Calculated properties

1. titanium aluminum carbide (Ti$_{2}$Al$_{4}$C$_{5}$) in #166: HSE06 hybrid DFT calculated band gap 0.00 eV
2. wurtzite-stannite Cu$_{2}$MgSiS$_{4}$: HSE06 hybrid DFT calculated band gap 3.06 eV [experiment: band gap = 3.2 eV (powder, UV/Vis/NIR diffuse reflectance)]
3. rubidium tungsten oxide (Rb$_{6}$W$_{2}$O$_{9}$) in #87: HSE06 hybrid DFT calculated band gap 2.93 eV
4. CdBe4Te5 in I-4: G0W0 with spin-orbit coupling calculated band gap 3.05 eV
5. strontium titanium oxide (Sr$_{3}$Ti$_{2}$O$_{7}$) in #25: r2SCAN+U calculated band gap 2.42 eV [experiment: Sr3Ti2O7 (layered perovskite, I4/mmm): band gap = 3.2 eV]
6. magnesium bismuth telluride (Mg$_{5}$Bi$_{2}$Te$_{2}$) in #115, start: r²SCAN: GW (G0W0 from r2SCAN) calculated band gap 2.03 eV
7. Cs2MnSe2 in Pccm: HSE06 hybrid DFT calculated band gap 2.18 eV
8. TiTa6WP8 in Cmm2: r2SCAN meta-GGA calculated band gap 0.00 eV
9. NiTa2O6 in P42/mnm: HSE06 hybrid DFT calculated band gap 4.44 eV
10. NaBa$_{3}$PS$_{3}$Br$_{4}$ in #173: HSE06 hybrid DFT calculated band gap 3.23 eV
11. hafnium triselenide in #11: HSE06 hybrid DFT calculated band gap 0.95 eV [experiment: optical gap = 1.02 eV (ZrSe3 type, diffuse reflectance spectroscopy)]
12. NaLi15O8 in F-43m: HSE06 hybrid DFT calculated band gap 6.57 eV
13. Y2In4O9 in P63cm: HSE06 hybrid DFT calculated band gap 3.05 eV
14. B$_{2}$TeF$_{6}$ in #4: HSE06 hybrid DFT calculated band gap 2.38 eV
15. LaBS$_{3}$ in #33: HSE06 hybrid DFT calculated band gap 3.47 eV [experiment: band gap = 2.9 eV (powder, diffuse reflectance)]
16. La-Fe-Pd compound La$_{2}$FePd$_{6}$ in #225: r2SCAN meta-GGA calculated band gap 0.00 eV
17. lanthanum scandium gallium garnet in #230: HSE06 hybrid DFT calculated band gap 5.02 eV
18. Cr2SnF8 in P2/c: r2SCAN meta-GGA calculated band gap 2.50 eV
19. RaBON in #167: HSE06 hybrid DFT calculated band gap 3.55 eV
20. Ge5Si3 in P-43m: r2SCANh calculated band gap 1.07 eV
21. gallium chromium sulfide (GaCrS$_{3}$) in #158: HSE06 hybrid DFT calculated band gap 2.42 eV
22. YCu2ScS4 in P21/m: DD-r2SCANH with spin-orbit coupling calculated band gap 2.38 eV
23. calcium silver cadmium telluride (Ca$_{5}$Ag$_{12}$CdTe$_{12}$) in #12: HSEsol calculated band gap 1.20 eV
24. Mo-Ga compound MoGa$_{2}$ in #180: HSE06 hybrid DFT calculated band gap 0.00 eV